Computed values

- cubic Ca₆HfO₈ [Fm3̄m]: r2SCAN+rVV10 magnetic moment per atom 0.00 Bohr magnetons per atom
- orthorhombic LiBaYO₃ [Cmcm]: r2SCAN+rVV10 K0 103 GPa
- hexagonal ZrFe₆Ge₆ [P6/mmm]: r²SCAN calculated density 7.92 g/cm^3, E_compound − E_competing phases -15 meV atom⁻¹, cohesive energy of the solid 4.59 eV/atom, total density of states (TDOS) at EF 0.19 per eV per atom
- monoclinic CdZn₂O₃ [Cc]: r²SCAN ion-clamped dielectric constant (r²SCAN) 5.57
- triclinic RhGe₁₅Te₈Se₈ (001) [P1]: r²SCAN (remark: may be polar) surface energy γ 0.25 J m-2
- rhombohedral Ca₃Ni₈Pt [R3̄m], neutral platinum vacancy: r²SCAN vacancy-induced change in total magnetic moment -0.05 μ_B
- MgGa2SiN4 [I-42m]: HSE06 theoretical minimum direct energy gap 4.38 eV, theoretical band gap with SOC 4.20 eV, calculated density 4.71 g/cm^3, E_compound − E_competing phases 30 meV atom⁻¹
- Cs2AuBr5 [I4mm]: r2SCAN+rVV10, harmonic lowest Γ-point optical phonon frequency (r2SCAN, negative if imaginary) 25 cm⁻¹, highest optical phonon frequency at the Gamma point calculated with r2SCAN without LO/TO splitting 230 cm⁻¹, lowest r2SCAN phonon frequency at zone-boundary points q = G/2 (negative if imaginary) 15 cm⁻¹, largest imaginary phonon frequency (r2SCAN, given as negative, 0 if none) 0 cm⁻¹, highest phonon frequency calculated with r2SCAN 232 cm⁻¹, mean phonon wavenumber at the r²SCAN level 89 cm⁻¹
- CdBeSe2 [I-42d]: r²SCAN theoretical bandgap energy 2.32 eV
- Li3GaSiO5 [Pna21]: r²SCAN flatness of the equilibrium crystal shape 1.06, average surface energy γ_avg of the Wulff particle 1.227 J m-2
- orthorhombic NaCu₃O₂ (010) [Ibam]: r²SCAN surface energy γ 0.44 J m-2
- Zr27VTe26 [P-6m2]: GGA-PBEsol E_form -0.89 eV/atom
- orthorhombic HfNb₃C [Pnma]: r²SCAN calculated density 9.76 g/cm^3, E_compound − E_competing phases 298 meV atom⁻¹, cohesive energy of the solid 6.80 eV/atom, total density of states (TDOS) at EF 0.60 per eV per atom
- CaO: RPA on RPBE's orbitals, for r2SCAN+rVV10's lowest face RPA surface energy 0.84 J m-2
- orthorhombic GeSe: vdW-DF-cx theoretical bandgap energy 0.43 eV [measured: band gap = 1.13 eV (single crystal, room-temperature absorption)]
- monoclinic WIn₁₅Sb₈P₈ [C2]: r2SCAN+rVV10 E_form -0.15 eV/atom
- monoclinic Cu₂CdSnSeS₃ [Cm]: HSE06 theoretical minimum direct energy gap 0.97 eV, theoretical band gap with SOC 0.95 eV
- AgCdGaTe3 [I-42d], (110) surface, against: TiO2: HSE06, as a correction to r2SCAN+rVV10 HSE06 ionisation potential (IP) 5.45 eV, EA (HSE06) 4.12 eV
- monoclinic Y₅Ru₂O₁₂ [C2/m]: r²SCAN theoretical bandgap energy 1.26 eV
- Ca3Cu2Zn3 [Cmcm], (010) surface: r²SCAN surface energy γ 0.59 J m-2
- monoclinic PbY₂Te₄ [P2/m]: r2SCAN+rVV10 mean atomic volume 35.5 Å³ per atom
- orthorhombic LuInO₃ [Ibca]: HSE06 theoretical minimum direct energy gap 3.60 eV, theoretical band gap with SOC 3.59 eV
- triclinic BaSrLaBiO₆ [P1̄]: r²SCAN E_form -2.59 eV/atom
- Cu2CdGeTe4 [I-42m], (001) surface: r²SCAN (remark: on (001), O next to Cu, H to Te) energy barrier for H₂O dissociation from the molecularly adsorbed state (r²SCAN) 1.69 eV, dissociative adsorption barrier of gas-phase H₂O (r2SCAN) 1.32 eV, r2SCAN dissociative adsorption energy of H₂O (adjacent fragments) 1.29 eV, ETS(H₂O dissociation, r²SCAN) 1.32 eV